{"formula": "Cd₃SeTe₂", "sg": "#44", "xc": "PBEsol0", "theoretical band gap [eV]": 2.00}
{"formula": "Mg₂SiGeO₆", "sg": "#146", "xc": "PET-OMat-S (machine-learned potential)", "remark": "without LO-TO splitting", "ω_max(Γ) [cm⁻¹]": 713}
{"formula": "TiSi", "sg": "#65", "case": "under uniaxial strain of -0.8% in the [001] direction", "xc": "DFT-PBE", "near-Fermi-level density of states (DOS, window half-width ≈ 0.2 eV) [states/eV per atom]": 0.605, "ΔE vs. the undeformed cell [meV/atom]": 0.429, "applied uniaxial stress (σ > 0 for tension) [GPa]": -1.345}
{"formula": "NiFe₄", "sg": "#139", "xc": "MEAM (force field)", "volume per atom [A^3/atom]": 11.7}
{"formula": "Sc2MnS4", "sg": "Fd-3m", "case": "+1.6% uniaxial strain along [001], other dimensions held", "xc": "PW91", "net magnetic moment μ [μB per atom]": 0.71}
{"formula": "Pb2Cd2SnSe5", "sg": "R3m", "xc": "DFT (r2SCAN)", "volume per atom [A^3/atom]": 26.3}
{"formula": "VSnGe₂", "sg": "#115", "xc": "HSE03", "net magnetic moment μ [μB per atom]": 0.25}
{"formula": "NbTaO₅", "sg": "#31", "xc": "HSE06@PBE", "theoretical band gap [eV]": 4.05}
{"formula": "ZrPbO₃", "sg": "#62", "xc": "hybrid DFT (HSE06)", "theoretical Eg^dir [eV]": 3.747}
{"formula": "CuMnF4", "sg": "Cmmm", "xc": "DFT (r2SCAN)", "largest single-site spin moment (m_max) [Bohr magnetons]": 4.520}
{"formula": "Mo₂AlKO₈", "sg": "#164", "case": "at 1.5 GPa", "xc": "WC", "volume per atom [A^3/atom]": 15.2}
{"formula": "PbGe₉", "sg": "#5", "xc": "DFT-PBEsol", "density of states at the Fermi energy [states/eV per atom]": 0.361}
{"formula": "InTiO₃", "sg": "#161", "xc": "PET-OMat-S (machine-learned potential)", "wavenumber of the lowest-lying optical phonon at the Brillouin zone centre (negative if imaginary) [cm⁻¹]": -155.4}
{"formula": "NbSe₂F", "sg": "#123", "xc": "DFT-PBEsol", "volume per atom [A^3/atom]": 24.9}
{"formula": "SrTiO3", "sg": "P4/mbm", "xc": "PET-OMAD-S+D3(BJ) (machine-learned potential)", "volume per atom [A^3/atom]": 11.5, "observed": "SrTiO3 (Pm-3m): volume 11.85 Å³/atom (diffraction)"}
{"formula": "Ir₃Ru₄Re", "sg": "#156", "case": "(11-20) in-plane biaxial strain of -3%", "xc": "DFT-PBEsol", "near-Fermi-level density of states (DOS, window half-width ≈ 0.2 eV) [states/eV per atom]": 0.723, "ΔE vs. the undeformed cell [meV/atom]": 62.12, "mean in-plane stress σ∥ (positive = tensile) [GPa]": -24.49}
{"formula": "CuAuNb₂Sc₂", "sg": "#8", "xc": "DFT-PBEsol", "remark": "doubtful: the average over energy may be far from the value at the Fermi level itself, and can even change the other way", "near-Fermi-level density of states (DOS, window half-width ≈ 0.2 eV) [states/eV per atom]": 0.639}
{"formula": "cubic perovskite RbMgF3", "sg": "Pm-3m", "xc": "DFT-PBE", "static εr": 6.7}
{"formula": "AgKH₂O₂", "sg": "#6", "xc": "SevenNet-0 (machine-learned potential)", "formation energy [eV per atom]": -0.92}
{"formula": "cubic GaLaO₃", "xc": "optB88-vdW", "incompressibility [GPa]": 180, "observed": "GaLaO3 (Pnma): bulk modulus 165 GPa (second-order Birch-Murnaghan fit to published V-P data)"}
{"formula": "Pt2CuAl", "sg": "P4/mmm", "xc": "MACE-MPA-0 (machine-learned potential)", "wavenumber of the lowest-lying optical phonon at the Brillouin zone centre (negative if imaginary) [cm⁻¹]": 99.94}
{"formula": "CuCoFe", "sg": "#156", "xc": "DFT (r2SCAN)", "net magnetic moment μ [μB per atom]": 1.45}
{"formula": "InLi", "sg": "#221", "case": "fixed LiPb cell", "xc": "DFT-PBE", "mean distance to the closest neighbouring atom [angstrom]": 3.087, "average nearest-neighbor distance at the 8-coordinate In site [angstrom]": 3.087}
{"formula": "Fe₂BiAlO₆", "sg": "#146", "xc": "DFT-PBE", "largest single-site spin moment (m_max) [Bohr magnetons]": 3.485}